{"formula": "Y2InS", "sg": "#166", "case": "with the lattice vectors of Sc2InS", "xc": "LDA (VWN)", "electronic DOS in a window of about ±0.2 eV centered on the Fermi energy [states/eV per atom]": 0.492}
{"formula": "HgGa2PbBr4", "sg": "#12", "xc": "evGW0@r2SCAN", "calculated bandgap [eV]": 2.29}
{"formula": "BaCaAg2Sn2", "sg": "C2", "xc": "MACE-MPA-0 (machine-learned potential)", "cell volume per atom [A^3/atom]": 28.2}
{"formula": "Zr3TiO", "sg": "Pm-3m", "xc": "HISS", "calculated bandgap [eV]": 0.00}
{"formula": "In4BAs5", "sg": "R3m", "xc": "AM05", "electronic DOS in a window of about ±0.2 eV centered on the Fermi energy [states/eV per atom]": 0.050}
{"formula": "zinc(II) oxide (ZnO)", "sg": "#216", "measured": "ZnO (zincite, P63mc): size of the birefringence = 0.016 (at 589 nm, uniaxial positive)", "xc": "PBEsol", "birefringence (n_e − n_o)": 0.000}
{"formula": "C16 Zr2Ni", "sg": "I4/mcm", "measured": "volume = 18.47 Å³/atom (diffraction)", "xc": "PET-OMat-S (machine-learned potential)", "cell volume per atom [A^3/atom]": 18.5}
{"formula": "Cr3Si-type V3Pt", "measured": "band gap = 0 eV (A15, a metal, no gap)", "xc": "revTPSS", "calculated bandgap [eV]": 0.00}
{"formula": "Ag2B2Te3Se", "sg": "#5", "xc": "optB88-vdW", "remark": "doubtful: it includes the strain energy of another functional's geometry", "formation energy [eV per atom]": 0.15}
{"formula": "TaPt2S3Se3", "sg": "#156", "case": "-2.4% strain along [1-100], no Poisson relaxation", "xc": "r2SCAN+D3(BJ)", "lowest zone-center optical phonon frequency (negative if imaginary) [1/cm]": 22.24}
{"formula": "ZrOsIrAl", "sg": "#216", "case": "with the lattice vectors of TiOsIrAl", "xc": "r²SCAN", "calculated bandgap [eV]": 0.71}
{"formula": "Ti2MoC", "sg": "C2/m", "xc": "HSE06", "lowest zone-center optical phonon frequency (negative if imaginary) [1/cm]": 136.7}
{"formula": "LiAg2Al3O6", "sg": "#12", "xc": "MACE-MPA-0 (machine-learned potential)", "cell volume per atom [A^3/atom]": 11.1}
{"formula": "Re4CoNiSn6", "sg": "Immm", "xc": "SevenNet-0 (machine-learned potential)", "bulk modulus B_0 [GPa]": 113}
{"formula": "Mg2Zn3Se2Te3", "sg": "#160", "xc": "M06-SX", "calculated smallest valence-to-conduction band gap at the same k-point [eV]": 1.960}
{"formula": "TiMnAu4", "sg": "#12", "xc": "HSE06", "remark": "without LO-TO splitting", "highest optical phonon frequency at Γ [1/cm]": 238}